{"compound": "BiInSe2Te", "space_group": "No. 8", "method": "r2SCAN+D3(BJ)", "highest zone-center phonon frequency of the computed cell [1/cm]": 182.2}
{"compound": "AuBiO2", "space_group": "No. 12", "method": "r2SCAN+D4", "remark": "doubtful: it includes the strain energy of another functional's geometry", "formation energy from the elements [eV/atom]": -0.8}
{"compound": "B4PtTi3", "space_group": "No. 47", "method": "r2SCAN+SOC", "volume [Å³/atom]": 10}
{"compound": "Ge2Ru2Sr", "space_group": "No. 139", "method": "DFT-PBEsol", "N(E) within ~0.2 eV of EF [states/eV per atom]": 0.466, "direction-averaged Drude plasma frequency [eV]": 2.873, "intraband plasma energy for polarisation parallel to the basal plane [eV]": 2.980, "Drude plasma energy ħω_p along the c axis [eV]": 2.648, "ρ0λ averaged over transport directions [10⁻¹⁶ Ω m²]": 25.29, "bulk resistivity × MFP, basal plane [10⁻¹⁶ Ω m²]": 23.83}
{"compound": "rhombohedral BiFeO3", "space_group": "No. 161", "system": "-1.5% axial strain in the [0001] direction", "method": "DFT (r2SCAN)", "volume [Å³/atom]": 12, "experiment": "unstrained BiFeO3 (R3c): volume = 12.47 Å³/atom (295 K, diffraction)"}
{"compound": "GaAlN2", "space_group": "R3m", "system": "-0.5% uniaxial strain along [11-20]", "method": "hybrid DFT (HSE06)", "calculated smallest valence-to-conduction band gap at the same k-point [eV]": 4.010}
{"compound": "Cd4S6SeZn3", "space_group": "No. 160", "system": "(0001) in-plane biaxial strain of -1%", "method": "hybrid DFT (HSE06)", "calculated smallest valence-to-conduction band gap at the same k-point [eV]": 1.681, "total energy per atom referenced to zero strain [meV per atom]": 1.620, "average in-plane stress (σxx + σyy)/2 (tensile > 0) [GPa]": -1.116}
{"compound": "AlIn3N3Sb", "space_group": "No. 25", "method": "MS2", "remark": "doubtful", "N(E) within ~0.2 eV of EF [states/eV per atom]": 0.124}
{"compound": "BaSrSnTe3", "space_group": "C2/m", "method": "MACE-MPA-0 (machine-learned potential)", "bulk modulus K [GPa]": 27}
{"compound": "Al2B2GaN5", "space_group": "No. 8", "system": "[001]–[010] shear strain: +1.8%", "method": "PET-MAD-S 1.6 (machine-learned potential)", "lowest zone-centre optic mode frequency (negative when imaginary) [1/cm]": 181.2}
{"compound": "AgB2LiO4", "space_group": "No. 82", "method": "hybrid DFT (HSE06)", "remark": "without LO-TO splitting", "maximum zone-center phonon frequency (no LO-TO splitting) [1/cm]": 970}
{"compound": "AlLaLi2O4", "space_group": "No. 121", "method": "optB88-vdW", "formation energy from the elements [eV/atom]": -3.0}
{"compound": "I6KLaTl2", "space_group": "No. 146", "method": "DFT (r2SCAN)", "remark": "without LO-TO splitting", "maximum zone-center phonon frequency (no LO-TO splitting) [1/cm]": 127}
{"compound": "BrCaO", "space_group": "No. 12", "method": "DFT (r2SCAN)", "remark": "doubtful: two programs disagree under PBEsol", "hole eff. mass (directional harmonic avg.) [m₀]": 1.524}
{"compound": "AlMnNiTi", "space_group": "No. 216", "method": "hybrid DFT (HSE06)", "remark": "doubtful", "calculated smallest valence-to-conduction band gap at the same k-point [eV]": 0.924}
{"compound": "ordered AgIn0.5Al0.5TeSe", "space_group": "No. 1", "method": "DFT-PBEsol", "formation energy from the elements [eV/atom]": -0.4}
{"compound": "Bi2La3S", "space_group": "No. 71", "method": "DFT (r2SCAN)", "N(E) within ~0.2 eV of EF [states/eV per atom]": 0.379}
{"compound": "Fe2Ga3Ti3", "space_group": "No. 189", "method": "hybrid DFT (HSE06)", "lowest zone-centre optic mode frequency (negative when imaginary) [1/cm]": 124.7}
{"compound": "ordered Al0.5In0.5N", "space_group": "No. 115", "system": "+2% axial strain in the [100] direction", "method": "DFT (r2SCAN)", "lowest zone-centre optic mode frequency (negative when imaginary) [1/cm]": 212.3, "mean clamped-ion dielectric constant": 5.707, "directionally averaged long-wavelength refractive index": 2.389}
{"compound": "HgK2Se2", "space_group": "No. 139", "method": "GW (G0W0 from PBE)", "calculated smallest valence-to-conduction band gap at the same k-point [eV]": 3.421}
{"compound": "Ca2GaO6Pt", "space_group": "No. 148", "system": "at 4 GPa", "method": "DFT (LDA)", "N(E) within ~0.2 eV of EF [states/eV per atom]": 0.498}
{"compound": "S2Sn", "space_group": "No. 4", "method": "SevenNet-0 (machine-learned potential)", "remark": "without LO-TO splitting", "maximum zone-center phonon frequency (no LO-TO splitting) [1/cm]": 348, "experiment": "S2Sn (P-3m1): highest zone-centre phonon = 339 cm⁻¹ (single crystal, room-temperature far-infrared reflectivity)"}
{"compound": "In2Ga2PAs3", "space_group": "R3m", "system": "+1% biaxial strain in the (10-10) plane", "method": "DFT-PBEsol", "remark": "without LO-TO splitting", "maximum zone-center phonon frequency (no LO-TO splitting) [1/cm]": 313}
{"compound": "Fe3GaSi2", "space_group": "P6/mmm", "system": "+0.8% biaxial strain in the (0001) plane", "method": "DFT-PBEsol", "magnetic moment per atom [μB/atom]": 0.0}